compound; space group; case; theory; remark; result; measured
GeVCSn; P3m1; -; PBEsol; -; formation energy 0.69 eV/atom; -
titanium hafnium vanadium nitride Ti2Hf2VN5; I4mm; -; PBEsol; -; "density 9.421 g/cm³; mean distance to the nearest neighbour 2.098 Å; lattice constant a 3.056 Å; lattice constant c 21.65 Å; mean distance from the Hf site to its 6 nearest neighbours 2.169 Å"; -
diamond-cubic Ge; Fd-3m; -; r2SCAN; -; "Poisson's ratio (Hill average) 0.196; Vickers hardness (empirical estimate) 8.170 GPa; longitudinal speed of sound in a polycrystal 5.210 km/s; transverse speed of sound in a polycrystal 3.203 km/s; elastic Debye temperature 370.7 K"; Poisson's ratio 0.28, Knoop hardness 750 kgf/mm², longitudinal speed of sound 5.18 km/s (293 K), transverse speed of sound 3.18 km/s (298 K, quasi-isotropic), Debye temperature 370 K (diamond)
cadmium zinc telluride CdZnTe2; P3m1; +1% biaxial strain in the (0001) plane; PBE; -; mean electron effective mass 0.07 m_e; -
platinum nickel silicide PtNiSi2; Pmc21; -2.25% biaxial strain in the (001) plane, other dimensions held; RPBE; doubtful: it includes the strain energy of another functional's geometry; energy relative to the unstrained cell 28.71 meV/atom; -
BiScSeTe2; -; sheet, +2.4% uniaxial strain along a shortest lattice vector; r2SCAN; -; theoretical smallest direct gap 1.034 eV; -
RbTiSSe; Pmm2; -; LDA; -; volume 29.7 Å³/atom; -
WTeMo2O12; I4mm; +3% biaxial strain in the (001) plane; PBE; -; volume 14.8 Å³/atom; -
intermetallic NiCu; P-6m2; -3% biaxial strain in the (0001) plane, other dimensions held; LDA; doubtful; density of states within about 0.2 eV of the Fermi level 1.130 states/eV per atom; -
intermetallic FeIr6Pt; P4/mmm; -; MACE-MPA-0 (machine-learned potential); -; lowest optical phonon at the zone centre (negative if imaginary) 95.13 cm⁻¹; -
K2CaZrO4; F-43m; -; PBE; -; "density 2.110 g/cm³; mean distance to the nearest neighbour 2.478 Å; lattice constant a 9.513 Å; mean distance from the Ca site to its 4 nearest neighbours 2.166 Å"; -
HfNF; F-43m; -3.6% uniaxial strain along [111]; PBEsol; -; energy relative to the unstrained cell 6.863 meV/atom; -
potassium bismuth titanium oxide KBiTi2O6; Fm-3m; at 2 GPa; HSE06+D3(BJ)-ATM; -; theoretical smallest direct gap 3.303 eV; K0.5Bi0.5TiO3 (alloy, P4mm) at ambient pressure: optical gap 3.01 eV (ceramic, direct-gap Tauc plot, UV-visible Tauc plot)
B2 cobalt aluminide; -; -; PET-OMat-S (machine-learned potential); -; "shear modulus (Hill average) 101.8 GPa; Young's modulus (Hill average) 256.1 GPa; elastic constant C11 260.2 GPa; elastic constant C12 133.9 GPa; elastic constant C44 140.2 GPa; Poisson's ratio (Hill average) 0.258"; Young's modulus 300 GPa
Rb4HgP2; R-3m; on the lattice of K4HgP2; r2SCAN; -; hole mass (harmonic mean over directions) 1.550 m_e; -
Hg2SSe; Cm; -; PBE; doubtful: it includes the strain energy of another functional's geometry; formation energy -0.20 eV/atom; -
RuPdNi2Ge4; Pm; -2.25% biaxial strain in the (001) plane; LDA; -; density of states within about 0.2 eV of the Fermi level 0.294 states/eV per atom; -
hafnium zirconium selenide HfZr3Se8; P-3m1; +1.5% biaxial strain in the (0001) plane; PBE+D3(BJ); -; volume 24.9 Å³/atom; -
CsAsF6 (cesium hexafluoroarsenate); R-3; -; PBE; -; theoretical band gap 5.07 eV; -
TeSe3; P4/mmm; +1.6% uniaxial strain along [001]; r2SCAN; doubtful; "mean Fermi velocity 12.08 10⁵ m/s; energy relative to the unstrained cell 1.421 meV/atom"; -
tungsten molybdenum selenide WMoSe4; -; sheet, -0.5% biaxial strain in its plane; HSE06; -; theoretical band gap 2.11 eV; -
Ta3SnS6; P63/mcm; -; PBEsol; -; "lattice constant a 5.729 Å; lattice constant c 14.49 Å; density 6.884 g/cm³; mean distance to the nearest neighbour 2.496 Å; shortest distance from S to its first shell of neighbours 2.458 Å; longest distance from S to its first shell of neighbours 2.474 Å"; -
chalcopyrite AgGaSe2; I-42d; -; r2SCAN; -; theoretical smallest direct gap 0.804 eV; band gap 1.7 eV (optical absorption edge)
indium gallium nitride InGa3N4; P-4m2; -1.2% biaxial strain in the (001) plane; HSE06@PBE; -; theoretical band gap 2.04 eV; In0.25Ga0.75N (alloy, wurtzite, P63mc): band gap 2.71 eV (film, spectroscopic ellipsometry)